Calculated properties

[PBE] PbGe2C (P3m1) (remark: doubtful: it includes the strain energy of another functional's geometry): enthalpy of formation = 0.5 eV/atom
[PBE] IrPtO4 (Cmmm), -1% uniaxial strain along [100]: distance from oxygen to the furthest atom in its first coordination sphere = 2.042 Å, ⟨ε⊥⟩ = 0.179 %
[mBJ] K5SnAs3 (P2_1/c), +1% biaxial strain parallel to (001): electron band mass = 0.39 mₑ
[PBE] Ba2ScSbO6 (Fm-3m): a-axis lattice constant = 8.290 Å, density = 6.265 g cm⁻³, average distance from each atom to its closest neighbor = 2.214 Å; vs expt.: a = 8.2 Å (powder X-ray diffraction); Ba2ScSbO6 (tetragonal): density 6.54 g/cm³